First-principles data

With GGA-PBEsol, we obtain for barium monosulfide (BaS) (space group P6_3/mmc) (+2.4% uniaxial strain along [1-100]) (remark: without LO-TO splitting) a highest zone-center phonon of 227 cm⁻¹. When unstrained BaS (Fm-3m) is measured, the highest zone-centre phonon is 150 cm⁻¹ (infrared reflection TO mode).

Calculations on BiSnBr (space group P3m1) with DFT-LDA (remark: without LO-TO splitting) yield a highest zone-center phonon of 140 cm⁻¹.

Calculations on Mo3Cr3CN5 (space group P3m1) with MACE-MPA-0 (machine-learned potential) (remark: without LO-TO splitting) yield a highest zone-center phonon of 560 cm⁻¹.

Calculations on AlHf4ScN2 (space group P-6m2) with MACE-MPA-0 (machine-learned potential) (remark: without LO-TO splitting) yield a highest zone-center phonon of 420 cm⁻¹.

Calculations on Ru4Co3Ni (space group P4/mmm) with MACE-MPA-0 (machine-learned potential) (remark: without LO-TO splitting) yield a highest zone-center phonon of 213 cm⁻¹.

With GGA-PBEsol, we obtain for wurtzite magnesium monosulfide (remark: without LO-TO splitting) a highest zone-center phonon of 339 cm⁻¹. In the lab, MgS (Fm-3m) shows a highest zone-centre phonon of 240 cm⁻¹ (infrared spectroscopy).

Calculations on TaHf2ScO8 (space group I-4) with MACE-MPA-0 (machine-learned potential) (remark: without LO-TO splitting) yield a highest zone-center phonon of 788 cm⁻¹.

Calculations on Fe2PtPd (space group Pmm2) with PET-OMat-S (machine-learned potential) (remark: without LO-TO splitting) yield a highest zone-center phonon of 239 cm⁻¹.